Simulation summary

PET-OMat-S (machine-learned potential) predicts that the AgCuS₂(010) surface [P2₁/c] (slab thickness = 7.0 Å) has a surface energy of 0.41 J/m².

DFT (PBE) gives the cubic BP(110) surface (slab thickness = 14.4 Å) a computed band gap of 0.39 eV. In the lab, bulk BP (F-43m) shows a band gap of 2.0 eV (298 K).

r²SCAN+D3(BJ) predicts that the (110) surface of rock-salt LaSe [Fm-3m] (4.3 Å film) has a density of states within about 0.2 eV of the Fermi level of 1.367 states/eV per atom.

SevenNet-0+D3(BJ) (machine-learned potential) gives wurtzite CdTe [P63mc] a volume of 34.8 Å³ per atom. When CdTe (F-43m) is measured, the volume is 34.01 Å³/atom (diffraction).

r2SCAN meta-GGA predicts that the (010) surface of RhCo [Amm2] (5.5 Å film) (remark: doubtful) has a work function of 4.68 eV.

PET-MAD-S 1.6 (machine-learned potential) predicts that the Sb(Pb) defect in Sn₂PbSi [P2₁/m] (1-in-8 replacement) has a substitution energy of -0.20 eV.

DFT-LDA gives the neutral Zn(Sn) defect in SnZnSe₂ [R3m] (28-atom host supercell) a computed widest gap near the Fermi level of 0.507 eV and a computed gap between filled and empty levels of 0.507 eV.

DFT (PBE) predicts that the neutral Cᵢ defect in 15R-SiC [R3m] (40-atom host supercell) (remark: doubtful: the moment doesn't fit the electron count, so bands are partly filled on this k-mesh) has a net spin moment of the cell of 1 μB and a largest spin moment on one atom of 0.154 μB.